formula  space group  case  method  result  experiment
HfZr2Nb2N5  I4mm  under 10 GPa pressure  BLYP  cell volume per atom 11.6 Å3/atom  -
RuCoPdNi  Pmmm  biaxially strained by -3% in the (001) plane  GGA-PBE  longest Ni bond length in the first coordination shell 2.711 Å; lattice strain perpendicular to the (001) planes 2.883 %  -
CoCuSn8  C222  -  vdW-DF-cx  formation energy -0.01 eV/atom  -
NiFe  R-3m  -  EAM (force field)  cell volume per atom 10.6 Å3/atom  NiFe (P4/mmm): volume = 11.49 Å³/atom (diffraction)
Ti2W2AlC3  P3m1  +2% uniaxial strain parallel to [0001]  GGA-PBE  calculated band gap 0.00 eV  -
wurtzite indium phosphide  -  +4.5% uniaxial strain parallel to [0001]  GFN1-xTB (tight binding)  cell volume per atom 27.3 Å3/atom  unstrained InP (F-43m): volume = 25.41 Å³/atom (diffraction)
CSiO4  I41md  +2.4% uniaxial strain parallel to [110]  GGA-PBEsol  orientationally averaged effective hole mass (harmonic average) 2.328 m_0; ΔE vs. the undeformed cell 1.539 meV atom⁻¹; tension-positive uniaxial stress 2.391 GPa  -
magnesium alanate  -  atomically thin sheet  HSEsol  CBM depth below vacuum 2.89 eV  -